When SnCuO2 (space group Pm) is calculated with MACE-MPA-0 (machine-learned potential), the lowest q = 0 optical phonon frequency ν_opt (minus sign if imaginary) is 55.79 1/cm.

We ran GGA-PBEsol on W3MoO12 (space group Pmm2) ([001] axis strained uniaxially by -1.5%) (remark: doubtful) and found that its effective mass of electrons is 0.22 m_0.

When Ca3In (space group Fm-3m) (-0.75% biaxial strain in the (111) plane) is calculated with GGA-PBE, the V/N is 32 Å3/atom.

We ran LDA on TiVGe2Si2 (space group F222) and found that its calculated band gap is 0.0 eV.

When NbMoN2 (space group P3m1) is calculated with GGA-PBE, the V/N is 13 Å3/atom.

We ran MACE-MPA-0 (machine-learned potential) on WC-type vanadium(IV) carbide (biaxially strained by -1% in the (0001) plane) and found that its strain energy per atom is 3.018 meV/atom and its mean in-plane normal stress in the tension-positive convention is -5.165 GPa.

When AgInV2O6 (space group P4/mmm) is calculated with PET-OMat-S (machine-learned potential), the V/N is 11 Å3/atom.

When hcp titanium is calculated with GFN1-xTB (tight binding), the θ_D^el is 454.8 K. Experiment gives it a Debye temperature of 426 K (α, hcp).

We ran rev-vdW-DF2 on 2H-tungsten(IV) selenide (biaxially strained by -0.75% in the (0001) plane) and found that its V/N is 20 Å3/atom. In experiments on unstrained WSe2 (P63/mmc), the volume is 20.26 Å³/atom (diffraction).

When Ge3Si3N8 (space group P-6) ([11-20] axis strained uniaxially by -3%) is calculated with GGA-PBEsol, the strain energy per atom is 8.037 meV/atom and the stress along the uniaxial loading direction (positive for tension) is -7.306 GPa.

When InS (indium(II) sulfide) (space group Fm-3m) is calculated with GGA-PBEsol, the V/N is 22 Å3/atom. Measurements on InS (Pnnm) find a volume of 23.29 Å³/atom (diffraction).

We ran r²SCAN on KLuS2 (potassium lutetium sulfide) (space group R-3m) (+3% (10-10) biaxial strain, out-of-plane dimension fixed) (remark: without LO-TO splitting) and found that its maximum zone-center phonon frequency (no LO-TO splitting) is 273 1/cm. Experiment gives unstrained KLuS2 (R-3m) a highest zone-centre phonon of 287 cm⁻¹ (single crystal, 300 K, Raman).